Simulation summary

* Cu2GaAlO4 [No. 164]: DFT-PBEsol calculated minimum direct band gap 1.960 eV
* HfZr2TiO8 [No. 115], under 16 GPa pressure: GW (G0W0@PBEsol) calculated minimum direct band gap 4.150 eV
* MgSc6HfO12 [C2], -1.5% biaxial strain in the (001) plane: HSEsol calculated minimum direct band gap 5.418 eV
* InGaAl2O6 [No. 146], +2.4% strain applied along the [0001] axis: DFT-PBEsol calculated minimum direct band gap 2.987 eV
* K2SbNbO6 [No. 123]: PW91 calculated minimum direct band gap 1.093 eV
* Ga2AlN3 [P3m1]: GLLB-SC calculated minimum direct band gap 3.570 eV; vs observed: Ga2AlN3 (alloy, P63mc): band gap 4.09 eV (film, photoluminescence peak)
* ordered W0.5Mo0.5Se2 [No. 187], under biaxial strain of +1.6% in the (0001) plane: GFN1-xTB (tight binding) (remark: doubtful: it relaxed to a cell whose proportions differ from the given one's by over 8%) calculated minimum direct band gap 1.136 eV; vs observed: unstrained W0.5Mo0.5Se2 (alloy, P63/mmc): smallest direct gap 1.56 eV (optical absorption at room temperature)
* Al6P5As [No. 156], at the lattice parameters of Ga6P5As: HSE06@PBE calculated minimum direct band gap 3.010 eV